HSE06 hybrid DFT predicts that Ag2MgO4 (I41/a) has a calculated VBM–CBM gap of 2.4 eV.
HSE06 hybrid DFT gives NiZrS2 (P3m1) a calculated VBM–CBM gap of 0.5 eV.
HSE06 hybrid DFT predicts that chalcopyrite AgAlSe2 has a calculated VBM–CBM gap of 2.3 eV. As measured, AgAlSe2 (I-42d) has a band gap of 2.55 eV.
r²SCAN+rVV10 gives BiAl3S3 (R3m) a calculated VBM–CBM gap of 1.3 eV.
HSE06+D3 gives Cs2Pt (P63/mmc) a calculated VBM–CBM gap of 1.9 eV.
HSE06 hybrid DFT gives Si6O9N2 (R-3c) a calculated VBM–CBM gap of 6.9 eV.
r²SCANh gives CdGe2As2Cl2 (P-3m1) a calculated VBM–CBM gap of 1.8 eV.
HSE06 hybrid DFT predicts that CdZnTeI2 (Imm2) has a calculated VBM–CBM gap of 2.6 eV.
r2SCAN meta-GGA gives Mg3Rh4Al (R-3m) a calculated VBM–CBM gap of 0.0 eV.
HSE06 hybrid DFT predicts that rock-salt AgCl (Fm-3m) has a calculated VBM–CBM gap of 2.4 eV. As measured, it has a band gap of 3.2 eV (indirect).
DD-r²SCANH with spin-orbit coupling gives Nb2MoO8 (Cmm2) a calculated VBM–CBM gap of 3.2 eV.
HSE06 hybrid DFT predicts that Pd2Ga2O7 (P2/m) has a calculated VBM–CBM gap of 1.9 eV.
r²SCAN+rVV10 predicts that MAB phase Mo2AlB2 has a calculated VBM–CBM gap of 0.0 eV.
HSEsol gives SrLaTiN3 (C2/c) a calculated VBM–CBM gap of 2.9 eV.
HSE06 hybrid DFT gives SrMgZnN2 (P-3m1) a calculated VBM–CBM gap of 2.0 eV.
HSEsol gives Bi2MgTiO6 (R3) a calculated VBM–CBM gap of 4.0 eV.